First-principles data

Measurements on PbVO3Cl (Pnma) find a band gap of 2.25 eV (powder, diffuse reflectance). According to HSE06, orthorhombic PbVO3Cl (space group Pnma, orthorhombic) (on the r2SCAN+rVV10 structure) has a calculated band-gap energy of 3.18 eV.

According to PBEsol, cubic Tb3Fe5O12 (space group Ia-3d, cubic) has an isotropic shear modulus of 69.7 GPa, an orientation-averaged Young's modulus of 183 GPa, a ν_iso of 0.312, an elastic modulus C11 of 258 GPa, an elastic modulus C12 of 115 GPa and an elastic modulus C13 of 115 GPa.

As measured, NaBH4 (P42/nmc) has a bulk modulus of 22.2 GPa (tetragonal). According to PBEsol, tetragonal NaBH4 (space group P4_2/nmc, tetragonal) has a bulk modulus of 22 GPa.

According to r2SCAN0, orthorhombic Cs2CuCl4 (space group Pnma, orthorhombic) has a calculated band-gap energy of 3.94 eV.

At the optB88-vdW level, hexagonal Fe2BP3O12 (space group P6_3/m, hexagonal) shows a formation energy of -2.11 eV/atom.

When K2Mo3O10 (C2/c) is measured, the static permittivity is 5.6 (ceramic, microwave, sintered at 520 C). At the PBE level, monoclinic K2Mo3O10 (space group C2/c, monoclinic) shows an ε(0) of 10.9.

At the r2SCAN+D3 level, rhombohedral PrAlO3 (space group R-3c, rhombohedral) shows an isotropic shear modulus of 126 GPa, an orientation-averaged Young's modulus of 315 GPa, a ν_iso of 0.250, an elastic modulus C11 of 376 GPa, an elastic modulus C12 of 144 GPa and an elastic modulus C13 of 102 GPa.

As measured, ZnIn2Te4 (I-4) has a = 6.122, c = 12.24 Å (defect chalcopyrite, 298 K). At the vdW-DF3-opt2 level, ZnIn2Te4 (space group I-4) shows a lattice parameter a of 6.168 Å and a lattice parameter c of 12.348 Å.